Simulation summary

formula  symmetry  functional  volume [Å³ per atom]  experiment
Ni2BaS4  No. 11  r2SCAN  20.4  -
HNO3  No. 14  r2SCAN+rVV10  10.1  -
NpCuRbSe3  No. 63  r2SCAN+rVV10  27.1  -
NbLiSe3  No. 9  r2SCAN  24.1  -
Mg2AsH  P21/m  r2SCAN  21.1  -
As2I4  No. 2  r2SCAN+rVV10  38.0  -
CaP3  C2/m  r2SCAN  20.4  -
Pt5Pd4Rh  No. 123  r2SCAN  15.0  -
Hf2Ru6C  Fm-3m  r2SCAN  14.0  -
CuKSbI6  No. 5  r2SCAN+U+rVV10  41.0  -
CaSr3  No. 12  r2SCAN  53.2  -
half-Heusler NiHoSb  -  r2SCAN  20.7  volume = 20.46 Å³/atom (diffraction)